Calculated properties

* KCdBi in P4/nmm: PET-OMAD-S (machine-learned potential) (remark: without LO-TO splitting) ω_max(Γ) 127 1/cm
* HgF2 in Fm-3m: DFT-PBE (remark: without LO-TO splitting) ω_max(Γ) 225 1/cm
* Y2C in R-3m, uniaxially strained by +1.5% along [0001]: DFT-PBEsol (remark: without LO-TO splitting) ω_max(Γ) 397 1/cm
* Heusler VFe2Ga: DFT-PBEsol (remark: without LO-TO splitting) ω_max(Γ) 305 1/cm
* Ni3Sn2P2 in R-3m: PET-MAD-S 1.6 (machine-learned potential) (remark: without LO-TO splitting) ω_max(Γ) 404 1/cm
* ZrTaSi2 in R-3m: DFT-r2SCAN (remark: without LO-TO splitting) ω_max(Γ) 373 1/cm
* GaAl2BN4 in I-42m: PET-OMat-S (machine-learned potential) (remark: without LO-TO splitting) ω_max(Γ) 775 1/cm
* CsCl-type MgAu: DFT-PBEsol (remark: without LO-TO splitting) ω_max(Γ) 205 1/cm
* B1 PbS, (001)-plane biaxial strain: +1.2%: DFT-PBEsol (remark: without LO-TO splitting) ω_max(Γ) 74 1/cm [measured: unstrained PbS (Fm-3m): highest zone-centre phonon 65 cm⁻¹ (at 300 K)]
* NaTlO2 in R-3m, (0001)-plane biaxial strain: -1%: DFT-PBEsol (remark: without LO-TO splitting) ω_max(Γ) 429 1/cm
* zinc-blende InP in F-43m, uniaxially strained by -1.5% along [001]: DFT-PBEsol (remark: without LO-TO splitting) ω_max(Γ) 298 1/cm [measured: InP (F-43m): highest zone-centre phonon 304 cm⁻¹ (at room temperature, by Raman scattering, on a single crystal)]
* SiC in P3m1, pressure: 7.5 GPa: DFT-PBEsol (remark: without LO-TO splitting) ω_max(Γ) 952 1/cm [measured: SiC (3-layer polytype, F-43m) at ambient pressure: highest zone-centre phonon 795 cm⁻¹ (Raman)]
* InAl2N3 in I-4m2: DFT-PBEsol (remark: without LO-TO splitting) ω_max(Γ) 714 1/cm
* Y2ScInN4 in R-3m: PET-OMat-S (machine-learned potential) (remark: without LO-TO splitting) ω_max(Γ) 576 1/cm
* α-GeTe in R3m, -2% biaxial strain in the (0001) plane: PET-OMAD-S (machine-learned potential) (remark: without LO-TO splitting) ω_max(Γ) 116 1/cm [measured: unstrained GeTe (rhombohedral, R3m): highest zone-centre phonon 122 cm⁻¹ (A1 mode, Raman)]
* rock-salt BaSe: DFT-PBEsol (remark: without LO-TO splitting) ω_max(Γ) 107 1/cm [measured: highest zone-centre phonon 100 cm⁻¹ (infrared reflection TO mode)]